DFT results

According to mTASK, tetragonal FrLiMgTe2 [I-4m2, no. 119] has a calculated max. energy gap near E_F of 4.486 eV and a calculated energy gap between occupied and unoccupied states of 4.486 eV. According to HSE06 hybrid DFT, N substituting for O (4-fold site) in Mn2Sb2O7 [Fd-3m] (1 in 28) (remark: not the ground state) has a calculated max. energy gap near E_F of 0.433 eV, a calculated energy gap between occupied and unoccupied states of 0.000 eV, a total magnetic moment per cell of 39 Bohr magnetons and a largest single-site spin moment (m_max) of 4.642 Bohr magnetons. At the HSE06 hybrid DFT level, monoclinic InAlN2 [Cm, no. 8] shows a calculated max. energy gap near E_F of 2.453 eV and a calculated energy gap between occupied and unoccupied states of 2.453 eV. Experimentally, Al0.5In0.5N (alloy, wurtzite, P63mc) has an optical gap of 2.56 eV (film, sputtered on sapphire, degenerate n-type 10^20-10^21 cm-3, Burstein-Moss shifted). According to r²SCAN-L, a Cl_{F} center (site 5 of 5) in monoclinic AgSeF5 [Cc, no. 9] (1 out of 20) has a calculated max. energy gap near E_F of 2.510 eV and a calculated energy gap between occupied and unoccupied states of 2.510 eV. According to HSE06 hybrid DFT, Pd substituting for Mo in wolframite-type MgMoO4 [P2/c] (1 in 4) has a calculated max. energy gap near E_F of 2.233 eV, a calculated energy gap between occupied and unoccupied states of 2.233 eV, a total magnetic moment per cell of 2 Bohr magnetons and a largest single-site spin moment (m_max) of 0.796 Bohr magnetons. In the lab, MgMoO4 (C2/m) shows an optical gap of 4.97 eV (the energy at which the edge's Urbach tails converge, from 100 to 500 K, by optical absorption, on a single crystal). At the r²SCANh level, a neutral K_{i} center in monoclinic KGeF3 [P2_1/m, no. 11] (30-atom simulation cell) shows a calculated max. energy gap near E_F of 3.230 eV, a total magnetic moment per cell of 1 Bohr magnetons and a largest single-site spin moment (m_max) of 0.079 Bohr magnetons. According to B1WC, a neutral V_{Se} center (site 2 of 3) in trigonal InGaSeTe [P3m1, no. 156] (36-atom simulation cell) has a calculated max. energy gap near E_F of 1.009 eV and a calculated energy gap between occupied and unoccupied states of 1.009 eV. At the DFT (PBEsol) level, O substituting for S in Li2CuAsS4 [I-42m] (1 in 20) shows a calculated max. energy gap near E_F of 0.931 eV and a calculated energy gap between occupied and unoccupied states of 0.931 eV. At the HSE12s level, Sn substituting for Ga in a sheet of RhGaSe3 (1 in 4) (remark: doubtful: a missing or small moment may come from starting with too little spin, or none) shows a calculated max. energy gap near E_F of 0.805 eV, a total magnetic moment per cell of 0.000 Bohr magnetons and a largest single-site spin moment (m_max) of 0.000 Bohr magnetons. According to r²SCAN-L, a neutral Hf_{Pt} center in trigonal HfTiPtS6 [P3m1, no. 156] (36-atom simulation cell) has a calculated max. energy gap near E_F of 0.540 eV and a calculated energy gap between occupied and unoccupied states of 0.540 eV. At the r2SCAN meta-GGA level, a neutral Pb_{Sn} center (site 1 of 2) in monoclinic PbSnO3 [C2/c, no. 15] (40-atom simulation cell) shows a calculated max. energy gap near E_F of 1.738 eV and a calculated energy gap between occupied and unoccupied states of 1.738 eV. In the lab, undoped PbSnO3 (Fd-3m) shows a band gap of 2.8 eV (powder, UV-vis diffuse reflectance). At the HSE06 hybrid DFT level, ScIn4AlN6 [P3m1] shows a calculated max. energy gap near E_F of 1.585 eV and a calculated energy gap between occupied and unoccupied states of 1.585 eV. At the DD-RSH-CAM level, γ-Si3N4 [Fd-3m] shows a calculated max. energy gap near E_F of 5.544 eV and a calculated energy gap between occupied and unoccupied states of 5.544 eV. As measured, it has a band gap of 4.85 eV (powder, soft X-ray emission and absorption). According to HSE06 hybrid DFT, a neutral V_{N} center (site 4 of 4) in monoclinic Ba2NbN3 [C2/c, no. 15] (24-atom simulation cell) has a calculated max. energy gap near E_F of 1.240 eV and a calculated energy gap between occupied and unoccupied states of 0.000 eV. According to r²SCAN+D4, an Au_{Mg} center in orthorhombic MgAl2O4 [Cmcm, no. 63] (1 out of 10) has a calculated max. energy gap near E_F of 2.937 eV and a calculated energy gap between occupied and unoccupied states of 1.178 eV. According to HSE06 hybrid DFT, a neutral V_{F} center (site 5 of 6) in a sheet of CaSb2F12 (30-atom simulation cell) has a calculated max. energy gap near E_F of 2.884 eV, a calculated energy gap between occupied and unoccupied states of 2.261 eV, a total magnetic moment per cell of 1 Bohr magnetons and a largest single-site spin moment (m_max) of 0.161 Bohr magnetons. At the HSE06 hybrid DFT level, Mo substituting for P in CuPN2 [I-42d] (6.25% Mo) shows a calculated max. energy gap near E_F of 1.812 eV, a calculated energy gap between occupied and unoccupied states of 1.812 eV and a total magnetic moment per cell of 1 Bohr magnetons. According to HSEsol, a neutral Mn interstitial in Cs2MnCl4 [C2/m] (28-atom cell) (remark: doubtful) has a calculated max. energy gap near E_F of 1.434 eV. At the HSE06 hybrid DFT level, a P_{N} center (next to 5 Al and 1 Ga) in tetragonal GaAl2N3 [P4/nmm, no. 129] (1 out of 24) shows a calculated max. energy gap near E_F of 2.448 eV and a calculated energy gap between occupied and unoccupied states of 2.448 eV. Measurements on GaAl2N3 (alloy, P63mc) find a band gap of 4.87 eV (film, optical transmittance and reflectance). According to r²SCAN+D3(BJ)-ATM, triclinic MgBi4O8 [P-1, no. 2] has a calculated max. energy gap near E_F of 1.074 eV and a calculated energy gap between occupied and unoccupied states of 1.074 eV. According to LC-ωPBE, orthorhombic Ge5Si7 [Pmm2, no. 25] has a calculated max. energy gap near E_F of 4.985 eV and a calculated energy gap between occupied and unoccupied states of 4.985 eV. According to r2SCAN meta-GGA, a neutral Sc_{Cr} center (site 2 of 2) in rhombohedral ScVCr2O6 [R3, no. 146] (40-atom simulation cell) has a calculated max. energy gap near E_F of 0.761 eV and a calculated energy gap between occupied and unoccupied states of 0.761 eV. At the DFT (PBEsol) level, an As_{Ge} center in chalcopyrite MgGeP2 (1 out of 8) shows a calculated max. energy gap near E_F of 0.801 eV and a calculated energy gap between occupied and unoccupied states of 0.000 eV. In experiments on undoped MgGeP2 (sphalerite, F-43m), the band gap is 2.0 eV. At the DFT (PBEsol) level, cubic FrTlCl3 [Fm-3m, no. 225] shows a calculated max. energy gap near E_F of 1.037 eV and a calculated energy gap between occupied and unoccupied states of 0.751 eV.